Simulation summary

At the DFT (PBEsol) level, Bi₂NaO₆Sc in R3 (remark: doubtful) shows a static dielectric constant of 21.7.
At the HSE12s level, mu-Ni₆Ta₇ shows a theoretical band gap Eg of 0.00 eV.
According to SCAN, CaLaTe₄Y₂ in Imma (Imma order with 62% unlike pairs) has a N(E) within ~0.4 eV of EF of 0.529 states/eV per atom.
At the r2SCAN meta-GGA level, Nb₅W₄ in I4/mmm (-1% biaxial strain in the (001) plane) shows a mean atomic volume of 16.8 Å^3/atom.
At the rVV10 level, C2H4N2O2 in P21/c (at 1.5 GPa) shows a mean atomic volume of 8.3 Å^3/atom. As measured, C2H4N2O2 (P21/c) at ambient pressure has a volume of 8.97 Å³/atom (100 K, diffraction).
According to DFT (PBEsol), CrFe2Ni5 in I4/mmm (-3% biaxial strain in the (001) plane, other dimensions held) (remark: doubtful) has a N(E) within ~0.2 eV of EF of 0.918 states/eV per atom, a spin polarization P close to the Fermi level of -62.33 %, a largest atomic spin magnetic moment of 2.358 Bohr magnetons, a strain energy per atom of 30.20 meV per atom and an average in-plane stress (tensile positive) of -16.15 GPa.
At the r2SCAN meta-GGA level, Ag₂CuS₄Sn in I-42m shows a mean atomic volume of 22.1 Å^3/atom.
At the PET-OMat-S (machine-learned potential) level, Sc4RhCo2Hg in R-3m (remark: without LO-TO splitting) shows a highest phonon wavenumber at q = 0 (without LO–TO splitting) of 253 cm⁻¹.
According to rigid-ion Morse (force field), O₃SrZr in R-3 has a compression modulus of 115 GPa. When O3SrZr (Pnma) is measured, the bulk modulus is 157 GPa (powder, quoted from McKnight et al. and Knight and Bull).
According to OFR2, STaTe₃Ti in P3m1 has a N(E) within ~0.2 eV of EF of 0.664 states/eV per atom.
At the r2SCAN meta-GGA level, HfRh₅Y₄ in P4/mmm (+0.5% uniaxial strain along [001]) shows a theoretical band gap Eg of 0.00 eV.
At the PET-OMat-S (machine-learned potential) level, Hf₂Rh₂Zn in P4/mbm (remark: without LO-TO splitting) shows a highest phonon wavenumber at q = 0 (without LO–TO splitting) of 199 cm⁻¹.
According to WC, Ba₂InMg₆ in P-3m1 has a N(E) within ~0.2 eV of EF of 0.620 states/eV per atom.
According to HSE03, pyrochlore O₇Sc₂Si₂ has a theoretical direct band gap of 5.439 eV.
According to HISS, Ag6CdGa in P4/mmm has a theoretical band gap Eg of 0.00 eV.
According to TM, S₅Se₃Ta₄ in Cm (Cm order with 58% unlike pairs) has a N(E) within ~0.4 eV of EF of 0.455 states/eV per atom.
According to HSE06 hybrid DFT, AgO₂Tl in R-3m (+1.2% biaxial strain in the (11-20) plane) (remark: doubtful) has a theoretical direct band gap of 0.658 eV.
At the G0W0+BSE level, F₃P in Ama2 shows an extinction coefficient κ (λ = 193 nm) of 0.000.
At the DFT-LDA level, Sb₄Se₇Si in P-3m1 shows a formation energy from the elements of -0.21 eV atom⁻¹.
According to WC, F₃HLi₄ in Pm-3m has a single-crystal elastic constant C44 of 59.05 GPa, a Poisson's ratio (Voigt–Reuss–Hill average) of 0.175, a polycrystalline longitudinal elastic wave velocity vl of 7.747 km s⁻¹, a vt (polycrystal) of 4.863 km s⁻¹ and a θD from the mean sound velocity of 791.1 K.
According to HSE06+D3(BJ), C₅H₄N₂O₃Te₂ in P-1 has a theoretical direct band gap of 2.750 eV.
At the rVV10 level, C₂F₆Zn in P2₁/c (at 2 GPa) shows a theoretical direct band gap of 5.815 eV.
At the r2SCAN meta-GGA level, Al2Ti2O7 in C2/c (+0.75% uniaxial strain along [001]) (remark: doubtful) shows a hole effective mass mh* harmonically averaged over directions of 2.604 m_e.
At the HSE06 hybrid DFT level, LuO₆SbSr₂ in C2/m shows a theoretical band gap Eg of 5.45 eV.